Calculated properties

Task: estimate the DFT (r2SCAN) result for HfIrCu (space group Cmcm) (+0.8% biaxial strain in the (010) plane).
Answer: lowest q = 0 optical phonon frequency ν_opt (minus sign if imaginary) 85.19 cm-1

Task: estimate the WC result for MgHf3C4 (space group Pm-3m).
Answer: mean density of states in a window of roughly ±0.2 eV centred on EF 0.600 states/eV per atom

Q: What does r2SCAN+rVV10 give for Mg2Zn3S2Te3 (space group R3m)?
A: The E_form is -0.88 eV atom⁻¹.

Q: What does DFT (LDA) give for Ta2V2GeSi (space group P4mm)?
A: The mean density of states in a window of roughly ±0.2 eV centred on EF is 0.559 states/eV per atom.

Q: What does DFT (r2SCAN) give for SnS2 (stannic sulfide) (space group Fd-3m) (-3.6% uniaxial strain along [001]) (remark: without LO-TO splitting)?
A: The highest optical phonon frequency at Γ is 326 cm-1.
In the lab, unstrained SnS2 (P-3m1) shows a highest zone-centre phonon of 339 cm⁻¹ (single crystal, room-temperature far-infrared reflectivity).

Task: estimate the DFT (PBEsol) result for InAl3As2Sb2 (space group Pm).
Answer: bulk elastic modulus 58 GPa

Q: What does DFT (r2SCAN) give for NaAg2Cl3 (space group I4/mmm)?
A: The electron band mass is 0.33 m0.

Q: What does DFT (PBEsol) give for Mg2CdZnTe4 (space group Pmm2) (+1.12% shear strain between [010] and [100]) (remark: without LO-TO splitting)?
A: The highest optical phonon frequency at Γ is 264 cm-1.